First-principles data

In4Sn [P21/m, monoclinic] was studied in r2SCAN+rVV10, where its net magnetic moment μ equals 0.0 μB per atom.

Sr2CaPd2 [R-3, rhombohedral] was studied in r2SCAN, where its planar-surface α_s equals 45 %, its localized surface plasmon resonance quality factor −ε_1/ε_2 at 633 nm equals 0.43, its reflectivity R(λ = 633 nm) equals 54 %, its visible light transmittance of a film 10 nm thick equals 43 %, its reflectivity difference ΔR between polarisations at λ = 633 nm equals 5 points and its ratio of the second-largest to the largest principal plasma energy equals 0.72.

Within phonons alone in PBEsol, at 300 K, ScPd5H4 [C2, monoclinic] is found to have an electron MFP at 300 K of 10.6 nm.

Within G0W0@r2SCAN, KCdAs3O6 [P3, trigonal] is found to have a smallest direct energy gap from single-shot GW with r²SCAN orbitals and eigenvalues of 4.12 eV and a r2SCAN-based G0W0 direct–fundamental gap difference of 0.04 eV.

Within r2SCAN, AuSnSb [R3m, rhombohedral] is found to have a ΔE_f of -0.1 eV/atom.

NaSiBO4 [I-4, tetragonal] was studied in HSE06, where its computed E_gap equals 7.8 eV.

Sr2CuGa [R3m] was studied in PBEsol, where its ω_log equals 8.9 meV, its clean-limit London penetration depth equals 76 nm, its ξ_0 (clean limit) equals 2840 nm and its λ⟨ω²⟩ equals 52 meV².

Cd3(BO3)As [R3c] was studied in r2SCAN, where its ΔE_f equals -1.3 eV/atom.

BiI2Br [Pnma, orthorhombic] was studied in r2SCAN+D4, where its mass per unit volume equals 5.39 g/cc and its E_compound − E_competing phases equals 37 meV atom⁻¹.

Within a fit to the RPA's screening (on r2SCAN's bands), In2GaAlP4 [Pc, monoclinic] is found to have a screening wavenumber of 1.21 Å⁻¹.

YCoBN [P4/nmm] was studied in r2SCAN, where its ΔE_f equals -1.1 eV/atom.

Zn4Ge3Mo3O16 [Pmc21, orthorhombic] was studied in r2SCANh, where its computed E_gap equals 2.9 eV.

Ru2BH [P63/mmc, hexagonal] was studied in PBEsol, where its mass per unit volume equals 10.02 g/cc and its total DOS at the Fermi energy equals 0.67 per eV per atom.

Within r2SCAN+rVV10, rhombohedral NiSe is found to have a volume of 16 Å³/atom. In experiments on NiSe (P63/mmc), the volume is 15.55 Å³/atom (diffraction).

Within r2SCAN, Pa3Co4Ni2Ga5 [Immm, orthorhombic] is found to have a net magnetic moment μ of 0.0 μB per atom.

Within r2SCAN, Pd3ZnIn2 [P4/mmm, tetragonal] is found to have a mass per unit volume of 10.45 g/cc, an E_compound − E_competing phases of 25 meV atom⁻¹, a cohesive energy (E_coh) of 3.65 eV/atom and a total DOS at the Fermi energy of 0.33 per eV per atom.

Within a learned potential, YCH [C2/m] is found to have an energy of the lowest competing structure found in a search relative to this crystal (both relaxed with a machine-learning potential, not DFT) of 57 meV atom⁻¹.

TlSrPS4 [P21/m, monoclinic] was studied in r2SCAN+rVV10, where its mass per unit volume equals 4.08 g/cc, its E_compound − E_competing phases equals 10 meV atom⁻¹ and its cohesive energy (E_coh) equals 3.97 eV/atom.

Within HSE06 with spin-orbit coupling, Ba2SbTe2F3 [P3m1, trigonal] is found to have a valley splitting at the valence band maximum (HSE06) of 94 meV and a difference between the minimum direct gap and the fundamental gap (HSE06+SOC) of 0.49 eV.

NbPdPt [Imm2, orthorhombic] was studied in PBEsol, at 300 K with vibrations, where its finite-temperature volume V at 300 K (DFT-PBEsol, vibrations included) equals 15.51 Å³/atom.

NaZnP [P4/nmm] was studied in r2SCAN+rVV10 (remark: without LO-TO splitting), where its highest-frequency Γ mode without LO–TO splitting equals 305 1/cm.

Na3NbO4 [I-43m, cubic] was studied in r2SCAN, where its volume equals 12 Å³/atom. Measurements on Na3NbO4 (C2/m) find a volume of 12.16 Å³/atom (20 K, diffraction).

MgTaN2 [R-3m, rhombohedral] was studied in r2SCAN, where its computed E_gap equals 0.0 eV.

AgPb3SbTe5 [R3m] was studied in r2SCAN+rVV10, where its ΔE_f equals -0.3 eV/atom.